DFT results

[PBE0] Hg3Tl2Te4 [C2/c, monoclinic]: volume per atom = 34.8 Å3/atom [experiment: volume = 31.42 Å³/atom (293 K, diffraction)]
[BLYP] double perovskite WCoBa2O6: E_form = -2.42 eV/atom
[DFT-PBEsol] eta-Ni3Ti: volume per atom = 11.3 Å3/atom [experiment: volume = 11.67 Å³/atom (diffraction)]
[r2SCANh] Ba6SbB3S12 [P21/c, monoclinic]: volume per atom = 26.0 Å3/atom [experiment: volume = 25.59 Å³/atom (293 K, diffraction)]
[rVV10] TbVO4 [I41/amd]: unit cell dimension a = 7.220 Å, lattice constant c = 6.373 Å [experiment: a = 7.177, c = 6.326 Å (powder)]
[PBE0] dimorphite (As4S3) (remark: it relaxed far from the starting structure): E_form = -0.14 eV/atom
[DFT-r2SCAN] zircon-type LuVO4 [I41/amd]: frequency of the highest optical mode at Γ with LO–TO splitting = 975 cm^-1
[BEEF-vdW] NaCl-type BaO: isotropic modulus of rigidity = 35.7 GPa, orientation-averaged Young's modulus = 90.8 GPa, effective isotropic Poisson ratio = 0.272, elastic modulus C11 = 113 GPa, elastic modulus C12 = 42.8 GPa, elastic modulus C13 = 42.8 GPa [experiment: shear modulus = 36.7 GPa (rock salt, 280 K, adiabatic, Hill average of single-crystal constants, ultrasonic pulse), Poisson's ratio = 0.297 (rock salt, 298 K, adiabatic, Hill average of single-crystal constants, ultrasonic pulse), C11 = 126.14 GPa (rock salt, 298 K), C12 = 50 GPa]
[r2SCAN0] Li2WO3(TeO3) [P21/c]: theoretical energy gap = 6.03 eV
[r2SCANh] chalcopyrite SnCdAs2: compression modulus = 57 GPa
[PBE+D3] Cr3Ir [Pm-3n]: v_L = 5.76 km s⁻¹, shear-wave speed = 3.12 km s⁻¹, characteristic Debye temperature Θ = 446 K [experiment: Debye temperature = 449 K (calorimetric, specific heat)]
[revPBE+D3] ZrI3 [Pmmn]: volume per atom = 35.4 Å3/atom [experiment: ZrI3 (P63/mcm): volume = 37.78 Å³/atom (diffraction)]
[optB86b-vdW] HgIn2Te4 [I-42m]: E_form = -0.24 eV/atom
[B3LYP] Tl3PS4 [Pnma, orthorhombic] (remark: it relaxed far from the starting structure): theoretical energy gap = 3.65 eV [experiment: band gap = 2.0 eV (from S K emission and absorption edges, error 0.2 eV, X-ray emission and absorption)]
[rVV10] thiospinel Rh2CuS4: E_form = -0.48 eV/atom
[DFT (LDA)] zinc-blende ZnSe [F-43m, cubic]: frequency of the highest optical mode at Γ with LO–TO splitting = 253 cm^-1, longitudinal-optical (LO) phonon frequency at the Brillouin zone center = 253 cm^-1 [experiment: zone-centre LO phonon = 250 cm⁻¹ (300 K, Raman)]
[revTPSS] Ti3SiC2 [P63/mmc]: unit cell dimension a = 3.056 Å, lattice constant c = 17.632 Å [experiment: a = 3.06, c = 17.69 Å]
[DFT-PBEsol] half-Heusler CoZrSb: volume per atom = 18.2 Å3/atom
[DFT-PBE] C40 TaSi2 [P6422]: unit cell dimension a = 4.805 Å, lattice constant c = 6.598 Å [experiment: a = 4.784 Å (hexagonal)]
[LAK] otavite (CdCO3) [R-3c]: isotropic modulus of rigidity = 36.4 GPa, orientation-averaged Young's modulus = 98.2 GPa, effective isotropic Poisson ratio = 0.348, elastic modulus C11 = 189 GPa, elastic modulus C12 = 96.8 GPa, elastic modulus C13 = 81.6 GPa
[SCAN] B4C [Cm]: isotropic modulus of rigidity = 216 GPa, orientation-averaged Young's modulus = 503 GPa, effective isotropic Poisson ratio = 0.164 [experiment: B4C (phase not stated): Poisson's ratio = 0.2 (ceramic, 298 K, dense single-phase); B4C (rhombohedral, R-3m): shear modulus = 185 GPa, Young's modulus = 450 GPa (293 K)]
[BLYP] fluorite-type LaH2: E_form = -0.64 eV/atom [experiment: formation enthalpy = -210 kJ/mol]
[evGW0] B1 CaSe, on the r2SCAN+rVV10 structure: theoretical minimum direct energy gap = 5.25 eV [experiment: smallest direct gap = 4.9 eV]
[r2SCAN+rVV10] zircon-type ZrSiO4: elastic modulus C33 = 484 GPa, elastic modulus C44 = 111 GPa, elastic modulus C66 = 48.3 GPa [experiment: C33 = 490 GPa (zircon), C44 = 113.6 GPa (zircon, single crystal, set iii of three), C66 = 48.5 GPa (zircon)]